orthorhombic gold(III) oxide [Fdd2], (0 1 0) facet, d_slab = 12.8 Å by HSE06@PBE (remark: doubtful: the step to a band edge, which was taken from another method's bands, may not hold here) => electron affinity χ 6.3 eV
monoclinic CoCu4 [C2/m], (1 0 0) facet, d_slab = 7.3 Å by WC => density of states within about 0.2 eV of the Fermi energy 0.882 states/eV per atom, electron spin polarization in an energy window around E_F -56.81 %, maximum local spin moment 1.579 μB
tetragonal ordered Cs0.5Rb0.5Cl [P4/mmm], (1 1 0) facet, d_slab = 6.7 Å by PBE+D3(BJ) => electron affinity χ 1.1 eV
hexagonal AgAl [P-6m2] by DFT (PBEsol) => density of states within about 0.2 eV of the Fermi energy 0.240 states/eV per atom, average electron speed at the Fermi level 9.819 10⁵ m/s
FeScO3 [R32], neutral O vacancy (next to 2 Fe), 40-atom cell, from the pure elements by DFT (PBEsol) => formation enthalpy 4.3 eV
monoclinic ordered PtGe0.5Si0.5 [P2_1/m], (0 1 0) facet, d_slab = 5.5 Å by DFT (PBE) => density of states within about 0.2 eV of the Fermi energy 0.491 states/eV per atom
tetragonal Ba2HfPbO6 [P4/mmm], nickel at the lead position, site fraction 1/4 by DFT (PBEsol) => substitution energy E_sub 1.6 eV
rhombohedral CoNiSi4 [R-3m], (11-20) facet, d_slab = 3.8 Å by DFT (PBE) => electron work function 4.4 eV
Fe6PtPd [P4/mmm], Pb substituting for Pt, 1 in 4 by DFT (PBE) => a-axis length 5.293 Å, unit-cell parameter c 3.755 Å, mean distance between the dopant and its 12 nearest neighbours 2.725 Å, volumetric strain based on volume per atom 1.239 %
3R-gallium selenide, nanosheet, 1L nanosheet by rev-vdW-DF2 => electron affinity χ 4.1 eV; vs observed: GaSe (phase not stated): electron affinity 3.35 eV
orthorhombic ErPt5 [Cmmm] by SevenNet-l3i5 (machine-learned potential) => volume per atom 18 Å3/atom
gallium nitride, (10-10) thin film, around 14 Å in thickness by DFT (PBE) => electron affinity χ 4.0 eV
monoclinic Sn3Ge2SiN8 [Pm], vanadium at the tin position (site 3 of 3), site fraction 1/9 by DFT (PBE) => substitution energy E_sub -2.2 eV
tetragonal Ti2AgIn [P4mm], (1 1 0) facet, d_slab = 7.0 Å by revPBE => density of states within about 0.2 eV of the Fermi energy 1.390 states/eV per atom
orthorhombic HfSnO4 [Cmmm], neutral tin vacancy defect, 24-atom host supercell by DFT-LDA => M_tot per cell 3.998 μB, maximum local spin moment 0.730 μB
orthorhombic Zn4Se2STe [Pmm2] by Stillinger-Weber (force field) => volume per atom 24 Å3/atom
hexagonal manganese antimonide [P6_3/mmc], (11-20) facet, d_slab = 4.0 Å by DFT (PBEsol) => density of states within about 0.4 eV of the Fermi energy 0.715 states/eV per atom, electron spin polarization in an energy window around E_F -27.52 %, maximum local spin moment 3.010 μB
tetragonal dimanganese antimonide [P4/nmm] by DFT (PBEsol) (remark: not the ground state) => a-axis length 3.863 Å, unit-cell parameter c 6.202 Å, ρ 8.313 g/cm^3, ⟨d_NN⟩ 2.608 Å, shortest nearest-neighbor distance 2.586 Å; vs observed: Mn2Sb (tetragonal, P4/nmm): density 7 g/cm³ (298 K)
D019 WCo3, (0001) facet, d_slab = 6.1 Å by PET-OMat-S (machine-learned potential) => surface energy 2.7 J m⁻²
NiAs-type IrSn by SevenNet-0 (machine-learned potential) => volume per atom 20 Å3/atom; vs observed: volume 19.05 Å³/atom (diffraction)
ZrTiRe4 [P63mc] by PET-OMat-S (machine-learned potential) => S-wave velocity of the polycrystalline material 2.033 km/s, Debye temperature derived from elastic moduli 266.1 K
hexagonal manganese diboride [P6/mmm], neutral manganese vacancy defect, 24-atom host supercell by HSE03 => M_tot per cell 4.091 μB, maximum local spin moment 3.400 μB
CsCl-type CsBr [Pm-3m], (110) surface, 15.0 Å film by SCAN => ionisation energy 5.5 eV; vs observed: CsBr (Pm-3m): ionisation energy 7.29 eV (photoelectric threshold)
monoclinic WIr3O8 [P2/m] by PET-OMat-S (machine-learned potential) => G_Hill 91.41 GPa, E_Hill 244.9 GPa, ω_max(Γ) of the simulation cell 732.7 1/cm
cubic ordered MgSe0.75S0.25 [Pm-3m] by DFT (PBE) => ε(0) 23
GeSc4Te7 [P-3m1], neutral Sc vacancy (site 1 of 2), 36-atom cell by DFT (PBE) => mean radial shift ⟨Δr⟩ of the defect's first neighbours (negative if inward) -0.064 Å, maximum host-atom displacement 0.150 Å
rhombohedral In5PAs2Sb2 [R3m], (11-20) facet, d_slab = 6.7 Å by DFT (PBE) => calculated bandgap 0.5 eV
Cu2NF [P-4m2] by DFT (PBE) (remark: doubtful: the average over energy may be far from the value at the Fermi level itself, and can even change the other way) => density of states within about 0.4 eV of the Fermi energy 0.379 states/eV per atom
rhombohedral Al2NP [R-3m], sulfur at the phosphorus position, site fraction 1/7 by PBE+D3(BJ) => density of states within about 0.4 eV of the Fermi energy 0.186 states/eV per atom
monoclinic ordered Mg0.4Zn0.6O [Cm], silver at the zinc position (site 3 of 3), site fraction 1/9 by PBEsol+D3(BJ) (remark: doubtful: the moment doesn't fit the electron count, so bands are partly filled on this k-mesh) => M_tot per cell 0.750 μB, maximum local spin moment 0.211 μB
cubic cesium lead bromide by PET-OMat-S+D3(BJ) (machine-learned potential) => volume per atom 42 Å3/atom; vs observed: volume 40.45 Å³/atom (diffraction)
trigonal CsRbZrF6 [P3m1] by DFT (PBE) => volume per atom 20 Å3/atom